When Mg1 S3 Te1 Zn3 (P3m1) is calculated with B1WC, the calculated energy band gap is 1.26 eV.
When Mg3 O6 Sn2 Zn1 (P4mm) (at p = 1.5 GPa) is calculated with rev-vdW-DF2, the calculated minimum direct band gap is 1.871 eV.
We ran vdW-DF3-opt1 on spinel zinc gallate (Fd$\bar{3}$m) and found that its electron effective mass is 0.23 mₑ.
When In5AsSb4 (R-3m) is calculated with DFT (PBEsol), the density of electronic states g(E) within roughly 0.2 eV on either side of the Fermi level is 0.618 states/eV per atom.
We ran PBEsol+SOC on CaAu5 (P6/mmm) (remark: doubtful) and found that its density of electronic states g(E) within roughly 0.2 eV on either side of the Fermi level is 0.345 states/eV per atom.
When Mg1 Pb1 S3 Sn1 (P3m1) is calculated with r2SCAN meta-GGA, the elastic stiffness c13 is 47.19 GPa, the elastic stiffness c33 is 106.3 GPa, the elastic stiffness c44 is 43.82 GPa, the ν$_{VRH}$ is 0.282, the v$_{L}$ (polycrystal) is 4.491 km s⁻¹ and the polycrystalline transverse sound velocity is 2.476 km s⁻¹.
When Bi2 Lu3 P1 (P$\bar{3}$m1) ((0001)-plane biaxial strain: -2.25%) is calculated with DFT (PBEsol), the average volume per atom is 25.0 A^3/atom.
When tin monoxide (Pmn2$_{1}$) is calculated with r²SCAN+D3(BJ), the first-shell Sn bond distance (max.) is 2.131 Å.
When Ag3PO4 (P-43n) is calculated with PBE0, the onset energy of strong light absorption (abs. coeff. 10/μm) is 5.383 eV, the reflectance at 589 nm is 9.160 %, the RI at 589 nm is 1.868, the k (589 nm) is 0.000, the RI at 193 nm is 2.181 and the k (193 nm) is 0.271. When Ag3PO4 (P-43n) is measured, the refractive index is 1.975 (powder, at 589 nm, grain immersion in index oils).
When C1 I2 Se4 (Pna2$_{1}$) (at p = 4 GPa) is calculated with r²SCAN+D3(BJ), the average volume per atom is 25.2 A^3/atom.
We ran HISS on Ru1 Sb2 U1 (P4/nmm) and found that its calculated energy band gap is 0.00 eV.
When ScCu2GeP (I4mm) is calculated with optB88-vdW, the calculated energy band gap is 0.00 eV.